Simulation summary

rock-salt KCl (space group Fm-3m, cubic), at 2 GPa
functional: PBE0@PBE
theoretical minimum direct band gap: 7.662 eV
expt.: KCl (Fm-3m) at ambient pressure: band gap = 8.4 eV (direct)

wurtzite GaN (space group P63mc), +1.6% biaxial strain in the (11-20) plane
functional: Stillinger-Weber (force field)
cell volume per atom: 11.7 A^3/atom
expt.: unstrained GaN (P63mc): volume = 11.52 Å³/atom (diffraction)

WHfTaC3 (space group I4mm, tetragonal)
functional: PET-OMAD-S (machine-learned potential)
cell volume per atom: 11.1 A^3/atom

MgO (space group Fm-3m), at 1.5 GPa
functional: PBEsol
theoretical minimum direct band gap: 4.725 eV
expt.: MgO (magnesia, Fm-3m) at ambient pressure: band gap = 7.8 eV

Al2CuCo (space group Fm-3m, cubic)
functional: r2SCAN
electrical resistivity at 300 K: 10.0 micro-ohm cm

SrCa3Zn2N4 (space group Amm2)
functional: LDA
cell volume per atom: 15.9 A^3/atom

argutite (GeO2)
functional: r2SCAN
theoretical band gap Eg: 2.29 eV
expt.: band gap = 4.68 eV (rutile)

AlB2N2P (space group P3m1, trigonal)
functional: r2SCAN
cell volume per atom: 9.6 A^3/atom

NaCl-type YSb
functional: RPBE
cell volume per atom: 30.7 A^3/atom
expt.: volume = 29.28 Å³/atom (diffraction)

AlScN2 (space group P-4m2, tetragonal)
functional: GW (G0W0 from PBE)
theoretical minimum direct band gap: 4.182 eV

TlI (space group Fm-3m, cubic)
functional: PET-OMAD-S (machine-learned potential)
isotropic shear modulus μ (Hill approximation): 6.10 GPa
VRH Young's modulus: 16.30 GPa
second-order elastic constant C11: 43.93 GPa
second-order elastic constant C12: 2.82 GPa
second-order elastic constant C44: 1.83 GPa
polycrystalline Poisson's ratio ν (Hill average): 0.336

NiAs-type MgSe (space group P63/mmc, hexagonal)
functional: PBEsol
density: 4.222 g/cm^3
⟨dNN⟩: 2.729 Å
cell parameter a: 3.831 Å
unit-cell parameter c: 6.392 Å
minimum Mg–neighbor distance d_min: 2.729 Å
expt.: MgSe (cubic): density = 4.2 g/cm³